DFT results

Measurements on GeSe (Pnma) find a volume of 22.57 Å³/atom (diffraction). Calculations on GeSe (germanium(II) selenide) (space group #63) with r2SCAN+rVV10 yield a volume of 23 Å³/atom. Calculations on lanthanum rhodium arsenide (LaRhAs) (space group #194) with r2SCAN yield a shear modulus of 26 GPa and a Young's modulus of 72 GPa. Calculations on NaMnFeO4 (space group P-1) with r2SCAN+U yield a density of 3.97 g/cm³ and an energy above competing phases of 24 meV/atom. Calculations on KNbO3 (potassium metaniobate) (space group #46) with HSE06 yield a calculated band gap of 4.7 eV. With r2SCAN+U+rVV10, we obtain for manganese titanium iodide (MnTiI4) (space group #10) a density of 4.94 g/cm³ and an energy above competing phases of 0 meV/atom. With r2SCAN+rVV10, we obtain for Cs4SnTe3 (space group R3m) a formation energy of -1.0 eV/atom. With r2SCAN+rVV10, we obtain for gallium niobium bromide (GaNbBr8) (space group #59) a volume of 32 Å³/atom. With r2SCAN, we obtain for Co2AsS3 (space group #4) a magnetic moment of 0.2 μB/atom. With r2SCAN+rVV10, we obtain for cesium sodium vanadium selenide (CsNaVSe3) (space group #63) (remark: the magnetic order is undecided) a largest atomic moment of 1.11 μB, a magnetisation of 0.07 T and a lead of parallel spins over the best other order of 0.0 meV per magnetic atom. With r2SCAN, we obtain for CuN2I (space group #51) a formation energy of -0.1 eV/atom. With r2SCAN, we obtain for half-Heusler ScNiBi (space group F-43m) a density of 8.67 g/cm³, an energy above competing phases of -142 meV/atom and a cohesive energy of 4.36 eV/atom. Calculations on intermetallic CaRhIn2 (space group #63) with r2SCAN yield a density of 6.97 g/cm³, an energy above competing phases of -34 meV/atom, a cohesive energy of 3.71 eV/atom and a states at Fermi level of 0.46 per eV per atom. With HSE06, we obtain for SrGe2O5 (space group #15) a formation energy of -2.1 eV/atom. Calculations on Cd2Mn3O8 (space group C2/m) with r2SCAN+U yield a capacity on filling it with Li of 51 mAh/g and a mean voltage of filling it with Li of 2.43 V. Calculations on hafnium nickel phosphide (HfNiP) (space group #62) with r2SCAN yield a density of 10.84 g/cm³, a cohesive energy of 5.91 eV/atom and a states at Fermi level of 0.44 per eV per atom. In the lab, P4O10 (hexagonal, R3c) shows a formation enthalpy of -2984 kJ/mol (298.15 K, relative to white P). With PBE, we obtain for P2O5 (phosphoric anhydride) (space group #199) a formation energy of -1.9 eV/atom.